First-principles data

Task: estimate the PBEsol result for Y2TiInN (space group P4/mmm, #123).
Answer: mean atomic volume 19.2 Å3/atom

Task: estimate the AM05 result for Ba2CuO2F (space group R-3m) (+1% biaxial strain in the (0001) plane).
Answer: calculated energy gap 2.25 eV

Task: estimate the SevenNet-l3i5 (machine-learned potential) result for Ba2SrCaS4 (space group Cmmm, #65).
Answer: K0 46 GPa

Task: estimate the r2SCAN result for BaZrP2 (space group R-3m, #166).
Answer: unit-cell parameter a 3.993 Å, c-axis length 21.74 Å, mass density 4.822 g/cm3 and nearest-neighbor distance averaged over all atoms 2.830 Å

Q: What does HISS give for La2MgZnN (space group P4/mmm, #123) (pressure: 3 GPa)?
A: The calculated energy gap is 0.00 eV.

Q: What does HSE06+D3(BJ) give for HfV3S3Se5 (space group Pm) (on the lattice of HfPt3S3Se5)?
A: The calculated energy gap is 0.00 eV.

Q: What does PBEsol give for BaPbCdO2Br2 (space group Cm, #8)?
A: The calculated minimum direct band gap is 2.680 eV.

Q: What does GAM give for HfZr2GeO8 (space group Cmm2, #35) (keeping the HfTi2GeO8 lattice)?
A: The average high-frequency dielectric constant is 4.673 and the static refractive index n(0) averaged over directions is 2.162.

Q: What does PBEsol give for CdTi2Mo (space group P4/mmm, #123) (remark: doubtful)?
A: The bare c-axis plasma frequency ωp,c is 3.940 eV.

Q: What does r2SCAN give for LaBi2 (space group Pnma, #62) (remark: doubtful: it includes the strain energy of another functional's geometry)?
A: The formation enthalpy is -0.81 eV per atom.

Task: estimate the r2SCAN result for tetragonal zircon bismuth vanadate ((001) plane strained biaxially by +1.6%).
Answer: unit-cell parameter a 7.420 Å, c-axis length 6.380 Å, mass density 6.124 g/cm3, nearest-neighbor distance averaged over all atoms 1.836 Å, shortest Bi–X distance (X in the first shell) 2.434 Å and largest Bi–ligand distance in the first coordination shell 2.491 Å
Experiment gives unstrained BiVO4 (I41/amd) a = 7.307, c = 6.466 Å. Experiment gives unstrained BiVO4 (dreyerite, I41/amd) a density of 6.25 g/cm³ (X-ray).

Q: What does PET-OMAD-S (machine-learned potential) give for TiNbZn2 (space group P4/mmm, #123) (remark: without LO-TO splitting)?
A: The highest-frequency Γ mode without LO–TO splitting is 272 cm-1.